DFT results

Compound & Space group & Case & expt. & Method & Remark & Result \\
\hline
SnSi$_3$O$_8$ & P2/m & - & - & rigid-ion Morse (force field) & - & mean atomic volume 9.2 Å³/atom \\
HfNb$_2$TiO$_8$ & Pm & at 8 gigapascals & - & HSE03 & - & calculated band-gap energy 0.00 eV \\
ZnAl2Se4 & I-4 & -3% uniaxial strain along [001], other dimensions held & - & r²SCAN & - & electron band mass 0.27 mₑ \\
SnSi3C2Ge2 & Cm & - & - & GGA-PBEsol & - & enthalpy of formation 0.28 eV per atom \\
ZnTe (zinc telluride) & P6$_4$22 & - & ZnTe (zincblende (B3), F-43m): formation enthalpy -120 kJ/mol (298 K) & PBE+D3(BJ) & - & enthalpy of formation -0.27 eV per atom \\
CrMnB8 & C2/m & - & - & PET-OMat-S (machine-learned potential) & - & enthalpy of formation -0.27 eV per atom \\
MgHg2Zn2O5 & C2/m & - & - & MACE-MPA-0 (machine-learned potential) & - & mean atomic volume 12.2 Å³/atom \\
WMoSe4 & - & sheet & - & optB88-vdW & - & lowest Γ-point phonon frequency excluding acoustic modes (imaginary reported as negative) 99.30 cm-1 \\
α-manganous sulfate & - & magnetic ordering: ferromagnetic & MnSO4 (Cmcm): formation enthalpy -254.6 kcal/mol (298 K, evaluated from literature data) & WC & doubtful: it includes the strain energy of another functional's geometry & enthalpy of formation -1.41 eV per atom \\
Sr2InSbN4 & C2/m & -0.75% biaxial strain in the (001) plane & - & GGA-PBE & - & a-axis lattice constant 11.69 Å; unit cell dimension b 3.432 Å; lattice constant c 5.993 Å; density 6.569 g/cm^3; ⟨d$_{NN}$⟩ 2.341 Å; shortest In–neighbor distance in the first coordination shell 2.379 Å \\
SiSSe & P3m1 & - & - & PBE+D3(BJ) & - & bulk modulus B$_0$ 45 GPa \\
alpha-Ga2O3 & R-3c & - & Ga2O3 (C2/m): volume 10.44 Å³/atom (273 K, diffraction) & GGA-PBE & - & mean atomic volume 10.2 Å³/atom \\
3R-tungsten(IV) sulfide & R3m & - & - & GFN1-xTB (tight binding) & - & ΔE relative to 2H -1.13 meV per atom \\
GaAl$_3$N$_4$ & P-43m & at 4 gigapascals & - & LDA & - & mean atomic volume 10.4 Å³/atom \\
LaOF & P4/nmm & - & - & revPBE & - & calculated band-gap energy 2.42 eV \\
alpha-quartz SiO2 & P3221 & +1.5% biaxial strain in the (11-20) plane, other dimensions held & - & GGA-PBEsol & doubtful & orientationally averaged effective hole mass (harmonic average) 3.665 mₑ \\
MoS2 & - & sheet, +1.5% biaxial strain in its plane & - & PET-MAD-S 1.6 (machine-learned potential) & - & strain-induced change in total energy 6.946 meV per atom; avg. in-plane σ$_{2D}$ (tension > 0) 2.415 N/m \\
BaCaTiO$_4$ & I4mm & keeping the BaSrTiO$_4$ lattice & - & GGA-PBEsol & - & lowest Γ-point phonon frequency excluding acoustic modes (imaginary reported as negative) -114.6 cm-1; average high-frequency dielectric constant 5.144; orientationally averaged refractive index in the long-wavelength limit 2.268; optical birefringence (extraordinary minus ordinary) -0.053 \\
ZrSi (zirconium monosilicide) & Cmmm & - & ZrSi (orthorhombic): formation enthalpy -35.4 kcal/mol & GGA-PBE & - & enthalpy of formation -0.57 eV per atom \\
TaCr3Si4 & R3 & +3% uniaxial strain along [0001] & - & PET-OMat-S (machine-learned potential) & - & mean atomic volume 13.4 Å³/atom \\
ZrPtS$_4$ & C2/m & -1.5% (100) biaxial strain & - & PBE+D3(BJ) & - & longest S–neighbour distance in the first coordination sphere 2.555 Å; strain component in the direction normal to (100) 1.131 % \\
GaAlO$_3$ & R3c & +1.6% (0001) biaxial strain & - & GGA-PBE & - & mean atomic volume 9.6 Å³/atom \\
Nb2S5 & Pmmn & - & - & LDA & - & density 3.352 g/cm^3; ⟨d$_{NN}$⟩ 2.261 Å; a-axis lattice constant 4.597 Å; unit cell dimension b 15.09 Å; lattice constant c 4.943 Å; average distance from the S site to its first coordination shell 2.380 Å \\
MoCrB4 & P6/mmm & +1.5% uniaxial strain along [1-100] & - & GGA-PBE & - & a-axis lattice constant 3.054 Å; lattice constant c 6.271 Å; density 6.322 g/cm^3; ⟨d$_{NN}$⟩ 1.950 Å; shortest Cr–neighbor distance in the first coordination shell 2.291 Å; longest Cr–neighbour distance in the first coordination sphere 2.310 Å \\
Zr$_3$Ge$_3$N$_8$ & C2 & - & - & r²SCAN & - & density 5.603 g/cm^3; ⟨d$_{NN}$⟩ 1.890 Å; a-axis lattice constant 9.646 Å; unit cell dimension b 7.554 Å; lattice constant c 6.793 Å; ∠(a, c) of the conventional cell 133.7 deg \\
ScAlO3 & C2/m & +1.6% biaxial strain in the (001) plane & unstrained ScAlO3 (Pnma): volume 9.30 Å³/atom (293 K, diffraction) & MACE-MPA-0 (machine-learned potential) & - & mean atomic volume 11.8 Å³/atom \\
AlW$_2$VO$_8$ & P2/c & - & - & r²SCAN & - & maximum spin magnetic moment on a single atom 1.890 μB \\
M'-yttrium orthotantalate & - & shear strain of +6.75% between the [010] and [100] directions & - & SevenNet-0 (machine-learned potential) & - & strain-induced change in total energy 10.34 meV per atom; shear stress 3.818 GPa \\
ZrTiS4 & P-3m1 & +1.2% biaxial strain in the (0001) plane & - & MACE-MPA-0+D3(BJ) (machine-learned potential) & - & mean atomic volume 21.0 Å³/atom \\
Ba$_2$SbVO$_6$ & P4/mmm & magnetic ordering: ferromagnetic & - & LDA+U & - & magnetic moment 0.17 Bohr magnetons per atom \\
Al$_6$PAs$_3$Sb$_2$ & Pmm2 & -2.4% [010] uniaxial strain & - & MACE-MPA-0+D3(BJ) (machine-learned potential) & - & strain-induced change in total energy 3.621 meV per atom; σ$_{uniaxial}$ (tensile > 0) -1.997 GPa \\
TiSe$_2$O$_6$ & P2$_1$/c & +3% (100) biaxial strain & unstrained TiSe2O6 (P21/c): volume 13.75 Å³/atom (diffraction) & GGA-PBE & - & mean atomic volume 15.8 Å³/atom \\